{"compound": "3R-MoSe2", "space_group": "R3m, #160", "method": "PBE+D3(BJ)", "cell parameter a [angstrom]": 3.284, "cell parameter along the c axis [angstrom]": 18.98, "ρ [g/cc]": 7.135, "average nearest-neighbor distance [angstrom]": 2.528, "shortest Se nearest-neighbour distance [angstrom]": 2.527, "maximum first-shell Se–neighbour separation r_max [angstrom]": 2.529, "measured": "a = 3.292, c = 19.392 Å (3-layer polytype, powder); MoSe2 (hexagonal, P63/mmc): density = 6.9 g/cm³ (298 K)"}